Calculated properties

At the DFT (r2SCAN) level, Ga substituting for Zn in NbIrZn (P-62m) (1 in 9) shows a lattice parameter a of 7.401 angstrom, a lattice parameter c of 2.896 angstrom, an average bond length at the dopant site (12 nearest neighbors) of 2.806 angstrom and a lattice volume change on a per-atom basis of 0.186 %.
According to DFT-PBEsol, Laves phase RbBi2 has a lattice parameter a of 9.494 angstrom. As measured, it has a = 9.601 Å (C15 Cu2Mg type).
At the r2SCAN+D3(BJ) level, orthorhombic SiSe2 shows a lattice parameter a of 5.949 angstrom, a lattice parameter b of 9.660 angstrom, a lattice parameter c of 5.840 angstrom, a theoretical density of 3.682 g/cm³, a nearest-neighbor distance averaged over all atoms of 2.281 angstrom and a mean nearest-neighbour (NN) distance of selenium for a coordination number of 2 of 2.281 angstrom. In the lab, it shows a = 6.003 Å (quoted from Pearson's Handbook, on the paper's own axes) and a density of 3.65 g/cm³.
According to DFT-PBEsol, Si2GeSn (Pmm2) has a lattice parameter a of 4.022 angstrom, a lattice parameter b of 4.083 angstrom and a lattice parameter c of 11.62 angstrom.
At the DFT (r2SCAN) level, Pd3Au3Ag (P63/m) shows a lattice parameter a of 7.502 angstrom and a lattice parameter c of 4.703 angstrom.
At the DFT-PBEsol level, Ba2AgSn2 (C2/m) shows a lattice parameter a of 11.94 angstrom, a lattice parameter b of 5.063 angstrom, a lattice parameter c of 12.21 angstrom, a theoretical density of 6.365 g/cm³, a nearest-neighbor distance averaged over all atoms of 3.139 angstrom and an angle β between the conventional lattice vectors a and c of 118.7 °.
According to DFT (r2SCAN), AlSc2InN4 (P2/m) has a lattice parameter a of 5.382 angstrom, a lattice parameter b of 3.169 angstrom, a lattice parameter c of 5.487 angstrom, a theoretical density of 5.418 g/cm³, a nearest-neighbor distance averaged over all atoms of 2.185 angstrom and a mean nearest-neighbour (NN) distance of indium for a coordination number of 6 of 2.260 angstrom.
At the DFT (r2SCAN) level, a Ge substitutional on In in YSc3In2N6 (P-3m1) (1 out of 8) shows a lattice parameter a of 3.271 angstrom, a lattice parameter c of 15.76 angstrom, an average bond length at the dopant site (6 nearest neighbors) of 2.166 angstrom and a lattice volume change on a per-atom basis of -1.197 %.
At the r2SCAN+D3(BJ) level, Sr substituting for Ta (site 1 of 2) in 6R-TaSe2 (R3m) (1 in 8) shows a lattice parameter a of 3.574 angstrom, a lattice parameter c of 37.66 angstrom, an average bond length at the dopant site (6 nearest neighbors) of 2.802 angstrom and a lattice volume change on a per-atom basis of 5.795 %.
At the DFT (r2SCAN) level, a Ge substitutional on Ru in RuAl6 (Cmcm) (1 out of 4) shows a lattice parameter a of 7.608 angstrom, a lattice parameter b of 6.622 angstrom, a lattice parameter c of 8.844 angstrom, an average bond length at the dopant site (10 nearest neighbors) of 2.738 angstrom and a lattice volume change on a per-atom basis of 2.536 %.
At the DFT-PBEsol level, AgAsO3 (R-3) shows a lattice parameter a of 4.920 angstrom, a lattice parameter c of 17.00 angstrom, a theoretical density of 6.455 g/cm³, a nearest-neighbor distance averaged over all atoms of 1.948 angstrom and a shortest nearest-neighbor distance of 1.847 angstrom.
At the hybrid DFT (HSE06) level, scheelite-type LiBiF4 shows a lattice parameter a of 5.288 angstrom, a lattice parameter c of 11.25 angstrom, a theoretical density of 6.164 g/cm³, a nearest-neighbor distance averaged over all atoms of 1.980 angstrom and a shortest nearest-neighbor distance of 1.909 angstrom. When it is measured, a = 5.301, c = 11.319 Å (diffraction).